Calculated properties

trigonal Zr₂TiC₂(101̄2) surface (P3̄m1); r2SCAN+rVV10; surface energy: 1.98 J/m²
Hf6O (R-3); r2SCAN meta-GGA; formation energy: -0.87 eV per atom
monoclinic Ag₈V₇MoF₄₈ (C2/m); r2SCAN meta-GGA (remark: the magnetic order is undecided); net magnetic moment: 0.02 μB per atom
rhombohedral NbMnCo₃Si(202̄5) surface (R3m); r2SCAN meta-GGA; surface energy: 2.65 J/m²
monoclinic MnPd₃Cd₂ (P2/m); r2SCAN meta-GGA; density: 10.19 g/cm³; energy above competing phases: 28 meV/atom; cohesive energy: 3.41 eV/atom; states at Fermi level: 0.26 per eV per atom
LaCdAsSe (Pmmn), (102) surface; r2SCAN+rVV10; ionization potential: 4.74 eV
tetragonal Li₂MgHfO₄ (P4̄m2); r2SCAN meta-GGA; density: 5.90 g/cm³; energy above competing phases: 12 meV/atom; cohesive energy: 5.81 eV/atom
Tl2Ge2O5 (C2), carriers: electrons; HSE06 with spin-orbit coupling where it matters, at 300 K; density-of-states mass of the electrons in HSE06: 1.19 mₑ
orthorhombic K₂FeAlO₄ (Pca2₁); r2SCAN+U; density: 3.12 g/cm³; energy above competing phases: 31 meV/atom
In4Ga2SbAs5 (Pmm2); r2SCAN meta-GGA; volume: 27.5 Å³ per atom
orthorhombic ordered Sn₀.₅Ge₀.₅Te (Pmc2₁); r2SCAN+rVV10; bulk modulus: 25 GPa
CsLi2TlTiO4 (Pbam); r2SCAN+rVV10; formation energy: -2.23 eV per atom
orthorhombic La₂Ti₃O₇Se₂(100) surface (Cmc2₁); r2SCAN meta-GGA; surface energy: 0.17 J/m²
orthorhombic SrCaSi (Pnma); r2SCAN+rVV10; shear modulus: 26 GPa; Young's modulus: 63 GPa
monoclinic Sc₅Zr₂Ta₃Os₁₀(011) surface (C2/m); r2SCAN meta-GGA; surface energy: 3.00 J/m²
rhombohedral Gd₂NH (R3̄m); r2SCAN meta-GGA; bulk modulus: 94 GPa
monoclinic BaPdPt₂(001) surface (C2/m); r2SCAN meta-GGA; surface energy: 0.85 J/m²
orthorhombic TaIrGe (Pnma); r2SCAN meta-GGA; formation energy: -0.50 eV per atom
tetragonal BaLaThSc₂Si₂S (P4/nmm); r2SCAN meta-GGA; density: 5.28 g/cm³; cohesive energy: 5.10 eV/atom; states at Fermi level: 0.693 per eV per atom
orthorhombic BaAg (Pnma); r2SCAN meta-GGA; volume: 36.2 Å³ per atom [lab value: volume = 35.86 Å³/atom (diffraction)]
monoclinic Na₂As₇Te₁₂ (C2/m); r2SCAN meta-GGA; density: 5.79 g/cm³; energy above competing phases: 83 meV/atom; cohesive energy: 2.45 eV/atom; states at Fermi level: 0.30 per eV per atom
trigonal K₂LaIn₃B₄SbN₄ (P3m1); r2SCAN meta-GGA; formation energy: -0.93 eV per atom
monoclinic LuY₉Co₈Al₆(100) surface (Pm); r2SCAN meta-GGA; surface energy: 1.33 J/m²
BeAu2O4 (I41/a); HSE06 hybrid DFT; calculated least direct gap: 3.00 eV; calculated band gap with spin-orbit coupling: 2.47 eV
trigonal Ca₂MgGeS₄ (P3m1); r2SCAN meta-GGA; calculated band gap: 1.05 eV
rhombohedral Ti₁₃Nb₃As₁₂ (R3); r2SCAN meta-GGA (remark: the magnetic order is undecided); largest atomic moment: 0.42 μB; magnetisation: 0.01 T; size of the spin polarisation at Fermi level: 1 %; lead of parallel spins over the best other order: 0.0 meV per magnetic atom
trigonal Mg₂CdB₃₀C₆N₂₄ (P3̄); r2SCAN meta-GGA; formation energy: -1.00 eV per atom
corundum-type V2O3 (R-3c); r2SCAN+rVV10 (remark: the magnetic order is undecided); net magnetic moment: 0.00 μB per atom
monoclinic ScTeS (C2/m); r2SCAN meta-GGA; density: 3.98 g/cm³; energy above competing phases: 150 meV/atom; cohesive energy: 4.56 eV/atom; states at Fermi level: 0.16 per eV per atom
cubic CaCu₄Au₃O₁₂(110) surface (Im3̄), slab: large; RPBE; adsorption energy of H2O by RPBE: -0.50 eV
tetragonal Zr₈Rh₄PdCu₃Sn₈ (P4̄); r2SCAN meta-GGA; shear modulus: 57 GPa; Young's modulus: 149 GPa
orthorhombic SrHPO₄ (P2₁2₁2₁); a search for surface states (r2SCAN) (remark: may differ on a face or cut of like energy); calculated part of the gap that surface states fill: 0.53 eV; calculated reach of filled surface states into the gap: 0.53 eV; calculated reach of empty surface states into the gap: 0.00 eV